InGaO3 (P63/mmc) | HSE06@PBE | computed E_g 2.84 eV; vs expt.: InGaO3 (β-Ga2O3 type, C2/m): band gap 3.3 eV (approximate)
cubic perovskite CsCdF3 (Pm-3m) | HSE06 | computed E_g 5.45 eV
BN (P-6m2) | GW (G₀W₀@PBEsol) | computed E_g 5.98 eV; vs expt.: optical gap 6.04 eV (deep-UV cryogenic micro-photoluminescence of the exciton)
ordered Ta0.5Nb0.5O2 (Cmmm), at 3 GPa | r2SCAN+rVV10 | computed E_g 0.00 eV
TaNbO5 (I4mm) | GGA-PBE | computed E_g 1.27 eV
PbSi3Ge4 (Amm2), +2.25% shear strain between [001] and [010] | GGA-PBEsol | computed E_g 0.00 eV
luzonite Al0.25Ga0.75As | LDA | computed E_g 0.81 eV; vs expt.: Al0.25Ga0.75As (alloy, F-43m): band gap 1.81 eV (film, 300 K, direct, reflectivity)
InGaPSb (P3m1) | PBE+SOC | computed E_g 0.00 eV
Pd3Nb2Se8 (Pbam), +2% biaxial strain in the (001) plane | HSE06@PBE | computed E_g 1.18 eV
wurtzite ZnS (P63mc), +3.6% shear strain between [11-20] and [1-100] | GW (G₀W₀@PBE) | computed E_g 3.13 eV; vs expt.: unstrained ZnS (2H, P63mc): band gap 3.91 eV (2 K, gap at Gamma)
CTi3O8 (R3m) | r²SCAN | computed E_g 3.21 eV
defect chalcopyrite cadmium gallium telluride | HSE06@PBE | computed E_g 1.67 eV